Benchmark for ferrosilite (FeSiO3) (Pbca)

Shear modulus
- calculated, r2SCAN+U: 54.1 GPa
- calculated, PBE+U: 44.3 GPa
- calculated, revPBE: 32.8 GPa
- calculated, r2SCAN+D4: 54.1 GPa
- calculated, RPBE: 33.5 GPa
- calculated, DFT-HSE06: 50.5 GPa
- calculated, r2SCAN0: 58.2 GPa
- calculated, HSEsol: 54.9 GPa
- calculated, PBE0: 50.8 GPa
- calculated, r2SCAN+U+rVV10: 57 GPa
- calculated, r2SCANh: 55.2 GPa
- calculated, r2SCAN+rVV10: 54.4 GPa
- calculated, DFT-r2SCAN: 52.3 GPa
- expt.: 54 GPa (ferrosilite)
- expt.: 52 GPa (ferrosilite, 298 K, Voigt-Reuss-Hill average)

Curie-Weiss temperature
- calculated, r2SCAN+U: 34 K
- expt.: 27.4 K (orthoferrosilite)

Longitudinal speed of sound
- calculated, r2SCAN+U: 6.45 km/s
- expt.: 6.524 km/s (295 K, Voigt-Reuss-Hill average of measured elastic constants)